Calculated properties

[PET-OMat-S (machine-learned potential)] hafnium ruthenium nitride (Hf3RuN2) (Cc) (remark: without LO-TO splitting): highest phonon wavenumber at q = 0 (without LO–TO splitting) = 576 cm⁻¹
[r2SCAN] w-aluminum nitride, (0001) in-plane biaxial strain of +0.75% (remark: without LO-TO splitting): highest phonon wavenumber at q = 0 (without LO–TO splitting) = 735 cm⁻¹ [measured: AlN (F-43m): highest zone-centre phonon = 646 cm⁻¹ (film, infrared spectroscopic ellipsometry)]
[LDA+U] lithium silver oxide (Li3AgO3) (P42/mnm) (remark: without LO-TO splitting): highest phonon wavenumber at q = 0 (without LO–TO splitting) = 658 cm⁻¹
[PBE] CdHgSTe (Pmm2) (remark: without LO-TO splitting): highest phonon wavenumber at q = 0 (without LO–TO splitting) = 239 cm⁻¹
[GFN1-xTB (tight binding)] Al2PAs (C2) (remark: without LO-TO splitting): highest phonon wavenumber at q = 0 (without LO–TO splitting) = 406 cm⁻¹
[PBE] hafnium germanate (Cmmm), lattice parameters set to HfSiO4 values (remark: without LO-TO splitting): highest phonon wavenumber at q = 0 (without LO–TO splitting) = 879 cm⁻¹
[PBEsol] quartz-type germania (remark: without LO-TO splitting): highest phonon wavenumber at q = 0 (without LO–TO splitting) = 902 cm⁻¹ [measured: highest zone-centre phonon = 960 cm⁻¹ (Raman)]
[PBE] CuPt-ordered GaInAs2 (remark: without LO-TO splitting): highest phonon wavenumber at q = 0 (without LO–TO splitting) = 241 cm⁻¹
[PBEsol] SiGe7 (P-43m), under biaxial strain of +2% in the (110) plane, other dimensions fixed (remark: without LO-TO splitting): highest phonon wavenumber at q = 0 (without LO–TO splitting) = 362 cm⁻¹
[PBEsol] gallium aluminum nitride (GaAlN2) (R3m), (11-20) in-plane biaxial strain of +2% (remark: without LO-TO splitting): highest phonon wavenumber at q = 0 (without LO–TO splitting) = 671 cm⁻¹
[PET-OMat-S (machine-learned potential)] Al3BiAsSb (P3m1) (remark: without LO-TO splitting): highest phonon wavenumber at q = 0 (without LO–TO splitting) = 342 cm⁻¹
[PBEsol] orthorhombic indium monosulfide, at p = 2 GPa (remark: without LO-TO splitting): highest phonon wavenumber at q = 0 (without LO–TO splitting) = 315 cm⁻¹ [measured: InS (Pnnm) at ambient pressure: highest zone-centre phonon = 317.6 cm⁻¹ (single crystal, 300 K, Raman scattering)]
[PET-MAD-S 1.6 (machine-learned potential)] indium gallium aluminum nitride (InGaAlN3) (Imm2) (remark: without LO-TO splitting): highest phonon wavenumber at q = 0 (without LO–TO splitting) = 645 cm⁻¹
[TPSS] antifluorite Mg2Ge (Fm-3m) (remark: without LO-TO splitting): highest phonon wavenumber at q = 0 (without LO–TO splitting) = 254 cm⁻¹
[PET-OMAD-S (machine-learned potential)] indium scandium nitride (InScN2) (C2/m) (remark: without LO-TO splitting): highest phonon wavenumber at q = 0 (without LO–TO splitting) = 574 cm⁻¹
[PET-MAD-S 1.6 (machine-learned potential)] TlGaPAs (Pmm2), +2% uniaxial strain along [001], other dimensions held (remark: without LO-TO splitting): highest phonon wavenumber at q = 0 (without LO–TO splitting) = 298 cm⁻¹
[EAM (force field)] hcp copper (remark: without LO-TO splitting): highest phonon wavenumber at q = 0 (without LO–TO splitting) = 263 cm⁻¹
[PET-MAD-S 1.6 (machine-learned potential)] ScGaN2 (P3m1), on the lattice of ScAlN2 (remark: without LO-TO splitting): highest phonon wavenumber at q = 0 (without LO–TO splitting) = 674 cm⁻¹
[PBEsol] Pb3Sc2O5F2 (I4/mmm) (remark: without LO-TO splitting): highest phonon wavenumber at q = 0 (without LO–TO splitting) = 675 cm⁻¹
[SevenNet-0 (machine-learned potential)] yttrium lutetium oxide (YLuO3) (P-3m1) (remark: without LO-TO splitting): highest phonon wavenumber at q = 0 (without LO–TO splitting) = 517 cm⁻¹
[rev-vdW-DF2] tungsten trisulfide (P4/nmm) (remark: without LO-TO splitting): highest phonon wavenumber at q = 0 (without LO–TO splitting) = 528 cm⁻¹
[r2SCAN] Mg2ZnO3 (P-3m1), -1% uniaxial strain along [0001] (remark: without LO-TO splitting): highest phonon wavenumber at q = 0 (without LO–TO splitting) = 638 cm⁻¹
[PET-OMat-S (machine-learned potential)] hafnium tungsten vanadium silicide (HfWV2Si4) (Pm) (remark: without LO-TO splitting): highest phonon wavenumber at q = 0 (without LO–TO splitting) = 456 cm⁻¹
[PET-OMAD-S (machine-learned potential)] AuGaSTe (R3m) (remark: without LO-TO splitting): highest phonon wavenumber at q = 0 (without LO–TO splitting) = 361 cm⁻¹
[LDA] indium gallium selenide (In3GaSe4) (I-42m), under biaxial strain of +1% in the (001) plane, other dimensions fixed (remark: without LO-TO splitting): highest phonon wavenumber at q = 0 (without LO–TO splitting) = 253 cm⁻¹
[PBE] GeSi3 (R3m), +4.5% biaxial strain in the (0001) plane, other dimensions held (remark: without LO-TO splitting): highest phonon wavenumber at q = 0 (without LO–TO splitting) = 448 cm⁻¹ [measured: Si0.75Ge0.25 (diamond-type random alloy, Fd-3m): highest zone-centre phonon = 502 cm⁻¹ (film, 300 K, Raman scattering)]
[PET-OMat-S (machine-learned potential)] Be4Se3S (P-43m) (remark: without LO-TO splitting): highest phonon wavenumber at q = 0 (without LO–TO splitting) = 611 cm⁻¹
[PBE] anatase TiO2 (I41/amd), +1.5% biaxial strain in the (001) plane (remark: without LO-TO splitting): highest phonon wavenumber at q = 0 (without LO–TO splitting) = 568 cm⁻¹ [measured: unstrained TiO2 (anatase, I41/amd): highest zone-centre phonon = 639 cm⁻¹ (powder, Raman)]
[PBE] InY6Li (P-6m2) (remark: without LO-TO splitting): highest phonon wavenumber at q = 0 (without LO–TO splitting) = 293 cm⁻¹
[r2SCAN] HgZnSeTe (P3m1) (remark: without LO-TO splitting): highest phonon wavenumber at q = 0 (without LO–TO splitting) = 174 cm⁻¹
[PBEsol] SnSi3O8 (Immm) (remark: without LO-TO splitting): highest phonon wavenumber at q = 0 (without LO–TO splitting) = 912 cm⁻¹
[SevenNet-l3i5 (machine-learned potential)] B2 CoFe (Pm-3m), (001) in-plane biaxial strain of +2% (remark: without LO-TO splitting): highest phonon wavenumber at q = 0 (without LO–TO splitting) = 176 cm⁻¹